Calculated properties

According to GGA-PBEsol, cubic double perovskite Sr₂NiMoO₆ (applied [001]–[110] shear of +1.5%) has a nearest-neighbor distance averaged over all atoms of 2.087 angstrom, a shortest Ni nearest-neighbour distance of 1.996 angstrom and a distance from nickel to the furthest atom in its first coordination sphere of 1.997 angstrom. According to GW (G0W0 from LDA), trigonal YScGaN₃ in P3m1 (lattice fixed to that of YScInN₃) has a calculated bandgap of 1.9 eV. At the r²SCAN level, trigonal GaAl₂N₃ in P3̄m1 shows a calculated direct band gap of 2.857 eV. In the lab, GaAl2N3 (alloy, P63mc) shows a band gap of 4.87 eV (film, optical transmittance and reflectance). At the CHGNet 0.3.0 (machine-learned potential) level, tetragonal Ca₂Mn₂N in P4/mmm (-1% (001) biaxial strain) shows a volume of 19 Å³/atom.